DFT results

According to HSEsol+SOC, La2ZnSi (space group Pmc21) has a volume of 26.1 Å³ per atom.
At the r2SCAN+rVV10 level, Pb4CdSTe4 (space group R-3m) (uniaxially strained by +2% along [1-100]) shows a volume of 31.3 Å³ per atom.
At the PBEsol level, 3C-elemental silver (ε_biax = -1.5% in the (111) plane) shows a volume of 16.4 Å³ per atom. Experimentally, unstrained Ag (Fm-3m) has a volume of 16.87 Å³/atom (diffraction).
At the vdW-DF2 level, In2GaP3 (space group I-4m2) (ε_biax = -0.75% in the (001) plane) shows a volume of 26.7 Å³ per atom.
According to HISS+SOC, Hg2Mg2S3Se (space group Pmm2) has a volume of 24.6 Å³ per atom.
According to HSE06, CdIn2SnAs4 (space group I-42m) has a volume of 28.4 Å³ per atom.
At the PET-OMat-S (machine-learned potential) level, WSnO4 (space group Cmmm) (remark: doubtful: it relaxed to a cell whose proportions differ from the given one's by over 8%) shows a volume of 12.5 Å³ per atom. In experiments on WSnO4 (Pnna), the volume is 13.65 Å³/atom (diffraction).
According to r2SCAN, Cu2TlAlSeS3 (space group P1) has a volume of 21.0 Å³ per atom.
According to SevenNet-l3i5 (machine-learned potential), MnAu4 (space group C2/m) (remark: not the ground state) has a volume of 17.3 Å³ per atom.
At the r2SCAN level, ordered Ba0.5Ca0.5Au (space group P4/mmm) shows a volume of 27.5 Å³ per atom.
According to PBEsol, molybdenum mononitride (space group P63/mmc) has a volume of 9.8 Å³ per atom. As measured, MoN (P63mc) has a volume of 10.01 Å³/atom (diffraction).
According to HSE06, Mg2PbSnTe4 (space group P2/m) has a volume of 29.9 Å³ per atom.